First-principles data

SnHgSeTe [R3m, #160] was studied in PBE+D3(BJ), where its average vF equals 2.597 10⁵ m/s. The neutral In_Ga defect (site 2 of 2) in InGaAlAs3 [P1, #1] (24-atom simulation cell, with respect to the elemental phases) was studied in GGA-PBE, where its energy of formation equals 0.27 eV. BaSr2Si6N2O12 [P-3, #147] was studied in MACE-MPA-0+D3(BJ) (machine-learned potential), where its shear modulus (VRH average) equals 37.05 GPa, its polycrystalline Young's modulus (Hill) equals 94.69 GPa, its second-order elastic constant C11 equals 158.8 GPa, its second-order elastic constant C12 equals 55.36 GPa, its second-order elastic constant C13 equals 29.93 GPa and its second-order elastic constant C33 equals 109.5 GPa. Within SevenNet-0 (machine-learned potential), L12 PdPt3 is found to have a shear modulus (VRH average) of 48.89 GPa, a polycrystalline Young's modulus (Hill) of 136.2 GPa, a maximum zone-centre phonon frequency ω_max of the modelled cell of 131.8 cm^-1, a mixing enthalpy (reference states: Pd and Pt, both in space group Fm-3m) of -29.87 meV/atom, a Voigt-Reuss-Hill Poisson ratio ν_VRH of 0.394 and a longitudinal wave velocity of the polycrystalline aggregate of 3.894 km s⁻¹. Within MACE-MPA-0 (machine-learned potential), the Al_Si defect in CaF2-type CoSi2 (site fraction 1/16) is found to have a ΔE_sub of 0.06 eV. Within PET-OMAD-S (machine-learned potential), the As_S defect in PbS2 [I4/mcm, #140] (site fraction 1/16) is found to have a ΔE_sub of 0.68 eV. ordered Sn0.5Ge1.5Pb [I-4m2, #119] was studied in DFT-LDA (remark: doubtful), where its mean density of states in a window of roughly ±0.4 eV centred on EF equals 0.153 states/eV per atom. Within GGA-PBEsol, the (110) surface of SnGeSSe [Pmc21] (8.8 Å film) is found to have an ionization energy of 4.94 eV. Within RPBE, ScNb2VB4(010) surface [Amm2, #38] (film 6.6 angstroms in thickness) is found to have a mean density of states in a window of roughly ±0.2 eV centred on EF of 0.702 states/eV per atom. In2Ga2As3N [Fmm2] was studied in SevenNet-0 (machine-learned potential), where its atomic volume equals 23.1 Å³/atom. Within GGA-PBE, the neutral Hf_Zr defect in ordered Hf0.5Zr0.5C [R-3m, #166] (28 atoms per supercell) is found to have an average outward movement of the atoms coordinating the defect site of -0.012 angstrom and a maximum displacement of a host atom from its unrelaxed position of 0.012 angstrom. InAlO3 [R32, #155] was studied in GGA-PBEsol, where its formation energy from the elements equals -2.32 eV per atom. Within GGA-PBEsol, the Ga_Zn defect (next to 1 Se and 3 Te) in CdZnSeTe [P1, #1] (site fraction 1/6) is found to have a calculated energy of the lowest unoccupied state relative to the highest occupied state of 0.000 eV. Within GGA-PBEsol, the In_Hg defect in CdHgZn2Se2S2 [Pm, #6] (site fraction 1/4) is found to have a lattice parameter a of 7.012 angstrom, a unit-cell parameter b of 4.045 angstrom, a cell parameter along the c axis of 7.089 angstrom, a mean dopant-site bond length (CN = 4) of 2.580 angstrom and a relative change in volume per atom of 0.876 %. The (100) surface of LaSi2NbO8 [I-4m2] (10.3 Å film) was studied in DFT-LDA (remark: doubtful: it includes the strain energy of another functional's geometry), where its surface energy per unit area equals 0.63 J m-2. A neutral Mg vacancy (site 1 of 3) in Mg2ZnO3 [C2/m] (36-atom cell) was studied in GGA-PBE, where its calculated max. energy gap near EF equals 3.063 eV and its calculated energy of the lowest unoccupied state relative to the highest occupied state equals 0.000 eV. trirutile-type MgTa2O6(001) surface (film 18.5 angstroms in thickness) was studied in DFT-LDA, where its ionization energy equals 7.82 eV. Within GGA-PBE, the neutral Ga_i defect in Sr2In2GaPb [P3m1, #156] (24 atoms per supercell) is found to have a maximum displacement of a host atom from its unrelaxed position of 0.853 angstrom. Within PBEsol+D3(BJ), the Sn_Al defect (next to 1 Ga and 3 Se) in a sheet of Al2InGaTeSe3 (site fraction 1/8) (remark: doubtful) is found to have a work function of 4.43 eV. Within rigid-ion Morse (force field), the (100) surface of ZrO2 [P42/nmc] (8.9 Å film) (remark: doubtful: this method may have relaxed the cell to another structure than the given one) is found to have a surface energy per unit area of 2.47 J m-2. Measurements on ZrO2 (tetragonal, P42/nmc) find a mean surface energy of 0.9 J/m² (nanostructure, surface enthalpy, nanocrystalline samples, area from XRD crystallite size, oxide melt solution calorimetry). Within AM05, ZnSiPAs(010) surface [Cc, #9] (film 7.7 angstroms in thickness) (remark: doubtful: it includes the strain energy of another functional's geometry) is found to have a surface energy per unit area of 0.82 J m-2. Within GGA-PBE, BaSn [Cmcm] is found to have an atomic volume of 40.3 Å³/atom. When it is measured, the volume is 38.53 Å³/atom (diffraction). The neutral In_Ga defect in InGaAl2N4 [I-4, #82] (40-atom simulation cell, with respect to the elemental phases) was studied in r2SCAN+D3(BJ), where its energy of formation equals 1.22 eV. The (110) surface of AlTaO4 [C2/m] (7.2 Å film) was studied in GGA-PBE, where its calculated band gap equals 4.00 eV. Within rev-vdW-DF2, P substituting for Se in SnGe2SeTe2 [P3m1] (1 in 4) is found to have a lattice parameter a of 4.149 angstrom, a cell parameter along the c axis of 10.88 angstrom, a mean dopant-site bond length (CN = 6) of 2.755 angstrom and a relative change in volume per atom of -2.009 %. Within GGA-PBEsol, Ga2Al2P3As [R3m, #160] is found to have a lattice parameter a of 3.894 angstrom and a cell parameter along the c axis of 38.17 angstrom. CsPbBr3(100) surface [I4/mcm, #140] (film 4.1 angstroms in thickness) was studied in GGA-PBEsol, where its nearest-neighbor distance averaged over all atoms equals 3.027 angstrom, its height difference between the highest and lowest nuclei in the film equals 2.606 angstrom and its shortest nearest-neighbor distance equals 2.857 angstrom. Within GGA-PBE, the (100) surface of GeSiO4 [Cmmm] (6.1 Å film) is found to have an E_vac − E_CBM of 5.07 eV. tetragonal NaTaO3 was studied in GGA-PBE, where its compression modulus equals 138 GPa. Within WC, ordered Sb2Se0.5Te2.5(010) surface [C2/m, #12] (film 8.5 angstroms in thickness) is found to have an E_vac − E_CBM of 4.17 eV. Within DFT-LDA, tetragonal SnO is found to have a mean density of states in a window of roughly ±0.2 eV centred on EF of 0.051 states/eV per atom. The neutral Cu_i defect in Si13C3 [Pm, #6] (32-atom simulation cell, Si-rich chemical potentials) was studied in PET-OMat-S (machine-learned potential), where its energy of formation equals 0.87 eV.